DFT results

At the rSCAN level, Al2LaLuO6 (R32, rhombohedral) (+2.4% biaxial strain in the (0001) plane, other dimensions held) shows a hole mass (harmonic mean over directions) of 0.955 m_e.
At the GGA-PBEsol level, spinel cadmium aluminum oxide (remark: without LO-TO splitting) shows a highest zone-center phonon frequency of 763 cm⁻¹.
At the PBE+D3(BJ) level, 1T-stannic selenide (P-3m1, trigonal) (-1.2% biaxial strain in the (0001) plane) shows a volume of 25.2 Å³ per atom. In experiments on unstrained SnSe2 (P-3m1), the volume is 25.64 Å³/atom (diffraction).
According to optB86b-vdW, CaSrO4 (I422) (+3% uniaxial strain along [001]) has an energy relative to the unstrained cell of 7.087 meV/atom and a uniaxial stress, positive in tension of 6.405 GPa.
At the GFN1-xTB (tight binding) level, 2H-Si0.5Ge0.5 shows an elastic constant C44 of 29.94 GPa, a Poisson's ratio (Hill average) of 0.284, a Vickers hardness (empirical estimate) of 5.761 GPa, a longitudinal speed of sound in a polycrystal of 5.919 km/s, a transverse speed of sound in a polycrystal of 3.251 km/s and an elastic Debye temperature of 378.5 K.
At the GGA-PBEsol level, an ultrathin sheet of germanium(II) selenide (+1.2% uniaxial strain along a shortest lattice vector) shows a transverse strain in the plane of -0.836 %.
According to DFT-LDA, PbFCl-type zirconium oxide sulfide (+1.5% biaxial strain in the (001) plane, other dimensions held) has a hole mass (harmonic mean over directions) of 0.441 m_e, an energy relative to the unstrained cell of 8.216 meV/atom and a mean in-plane stress, positive in tension of 6.427 GPa.
At the PBE0 level, HfGeO4 (C2/m) (on the lattice of HfTiO4) shows a theoretical smallest direct gap of 6.196 eV.
At the DFT-LDA level, beta-bismuth(I) iodide (C2/m, monoclinic) (remark: without LO-TO splitting) shows a highest zone-center phonon frequency of 134 cm⁻¹. When it is measured, the highest zone-centre phonon is 115 cm⁻¹ (polarised Raman at room temperature).
According to r²SCAN, AlAs3InTl (Cm, monoclinic) (remark: doubtful: the gap is so narrow that the bands may be crossed or inverted) has a theoretical band gap of 0.14 eV.
According to DFT-LDA, an ultrathin sheet of In6SSe5 (-1.2% biaxial strain in its plane) has an electron affinity of 4.41 eV.
According to HSE, InGaAlN3 (P3m1) has a theoretical band gap of 1.71 eV.